Computed values

formula  symmetry  case  theory  remark  result  measured
wurtzite indium monophosphide  -  -  DFT-r2SCAN  -  calculated smallest direct gap 1.107 eV  InP (P63mc): band gap 1.42 eV (nanostructure, 300 K, photoluminescence)
orthorhombic LaWO₄  Cmmm  -  r2SCAN-L  -  volume 14.5 Å³ per atom  -
SnGe2N4  Imma  +1% biaxial strain in the (010) plane  DFT-r2SCAN  -  lowest optical phonon at the zone centre (negative if imaginary) 106.8 cm⁻¹; mean lattice thermal conductivity at 300 K 23.08 W/(m K); mean lattice thermal conductivity at 300 K with a single isotope of each element 23.96 W/(m K)  -
tetragonal HfNi₂Cu  P4/mmm  -  MACE-MPA-0 (machine-learned potential)  -  volume 13.8 Å³ per atom  -
orthorhombic TiCuAl  Immm  -  DFT-PBEsol  -  lowest optical phonon at the zone centre (negative if imaginary) -30.85 cm⁻¹  -
tetragonal ordered Mg₀.₄Cd₀.₆Te  I-4m2  under uniaxial strain of +0.8% in the [100] direction  PET-OMat-S (machine-learned potential)  -  energy relative to the unstrained cell 0.275 meV/atom; uniaxial stress, positive in tension 0.301 GPa  -
NiAu2F8  C2/m  -  BEEF-vdW  -  calculated band gap 1.10 eV  -
tetragonal RuIr₂Cu  P4/mmm  -  PBEsol+DMFT  -  largest lasting moment of a d shell in the paramagnet 0.146 μB; largest instantaneous moment of a d shell 1.587 μB; mass enhancement of the quasiparticles 1.076  -
VSeBr  P21/m  -  PBEsol+DMFT  -  largest lasting moment of a d shell in the paramagnet 1.981 μB; largest instantaneous moment of a d shell 2.444 μB  -
Ag3In2GaO6  C2/m  -  r2SCAN+D4  -  highest zone-centre vibration of the computed cell 639.5 cm⁻¹; energy of mixing from AgInO2 and AgGaO2 in the R-3m structure 13.94 meV/atom  -
orthorhombic TlIn₄IBr₄  Imm2  -  DFT-HSE06  -  formation energy -0.75 eV per atom  -
orthorhombic K₂Mg₃GeP₄  C222  -  PET-MAD-S 1.6 (machine-learned potential)  -  elastic Debye temperature 286.8 K  -
tetragonal BeMg₄S₅  I-4m2  -  TASK  -  hole mass (harmonic mean over directions) 1.020 m_e  -
monoclinic Cs₂SrMg₂S₄  C2/m  -  DFT-r2SCAN  -  mean distance from the Mg site to its 4 nearest neighbours 2.477 Å  -
tetragonal Hf₂Nb₂NiPd  P4mm  -  rSCAN  doubtful: it includes the strain energy of another functional's geometry  energy of mixing from HfNbPd and HfNbNi in the P4/nmm structure 8.739 meV/atom  -
monoclinic SrZrP₂O₈  C2/m  -  DFT-PBEsol  -  shear modulus (Hill average) 39.77 GPa; Young's modulus (Hill average) 98.68 GPa; Poisson's ratio (Hill average) 0.240; longitudinal speed of sound in a polycrystal 5.638 km/s; transverse speed of sound in a polycrystal 3.296 km/s  -
orthorhombic Al₅NP₄  Imm2  -  DFT-PBEsol  -  volume 18.0 Å³ per atom  -
orthorhombic CoNiB₂  Amm2  8 GPa  DFT-r2SCAN  -  lattice constant a 2.947 Å; lattice constant b 2.863 Å; lattice constant c 7.163 Å; density 7.651 g/cm³; mean distance to the nearest neighbour 1.916 Å; shortest distance from Co to its first shell of neighbours 2.054 Å  -
CsSrH2F  P4/mmm  +3% biaxial strain in the (001) plane, other dimensions held  CHGNet 0.3.0 (machine-learned potential)  -  energy relative to the unstrained cell 5.935 meV/atom; mean in-plane stress, positive in tension 1.417 GPa  -
monoclinic Sc₈S₅O₇  C2  -  DFT-HSE06  -  calculated band gap 2.78 eV  -
tetragonal SrCrGe  P4/nmm  -  SevenNet-0 (machine-learned potential)  not the ground state  lowest optical phonon at the zone centre (negative if imaginary) 68.61 cm⁻¹  -
SnZr2S3Se3  P3m1  -  r2SCAN+D3(BJ)  -  lowest optical phonon at the zone centre (negative if imaginary) 20.46 cm⁻¹  -
zinc-blende Si₀.₅Ge₀.₅  -  under uniaxial strain of +1.5% in the [110] direction  DFT-HSE06  -  calculated band gap 0.96 eV  Si0.5Ge0.5 (alloy, amorphous): optical gap 1.43 eV (film, hydrogenated a-Si,Ge:H, about 50 at.% Ge, magnetron sputtered, Tauc plot)
monoclinic Na₂SnZrS₄  P2/m  -  DFT-r2SCAN  without LO-TO splitting  highest zone-center phonon 301 cm⁻¹  -